First-principles data

At the MACE-MPA-0 (machine-learned potential) level, Cd1 Cl6 P1 Tl1 (space group P312) (remark: without LO-TO splitting) shows a highest phonon wavenumber at q = 0 (without LO–TO splitting) of 279 cm⁻¹. At the r2SCAN+rVV10 level, Co3 Nb1 (space group Fmmm) shows a volume of 12.1 Å^3/atom. According to DFT-LDA, Sn4SiGe3Se12 (space group P1) (remark: doubtful: it includes the strain energy of another functional's geometry) has an enthalpy of formation of -0.31 eV per atom. According to WC, Cs2 Mg2 S4 Sr1 (space group C2/m) (remark: doubtful) has a harmonic mean of the directional hole effective masses of 1.557 m0. According to vdW-DF2, L12 Fe3Ga (space group Pm-3m) (+1% biaxial strain in the (001) plane) (remark: without LO-TO splitting) has a highest phonon wavenumber at q = 0 (without LO–TO splitting) of 260 cm⁻¹. At the HSE06 hybrid DFT level, H2 Hf1 S1 (space group Pmn2_1) (on the lattice of HfSeH2) shows a calculated band gap of 0.83 eV. According to r2SCAN0, Zn3CdSSe2Te (space group P1) (+1.6% uniaxial strain along [001], other dimensions held) has a calculated band gap of 2.86 eV. Experiment gives Fe1 Rb1 Se2 (C2/c) a = 7.476, b = 12.1, c = 5.666 Å (295 K, powder X-ray diffraction, on the paper's own axes). According to HSE06 hybrid DFT, Fe1 Rb1 Se2 (space group C2/c) (-0.8% biaxial strain in the (010) plane) has a unit cell dimension a of 7.579 Å, a b-axis lattice constant of 12.39 Å, a unit-cell parameter c of 5.780 Å, a D_calc of 3.967 g/cm3, an average nearest-neighbour interatomic distance of 2.682 Å and a shortest Fe nearest-neighbour distance of 2.377 Å.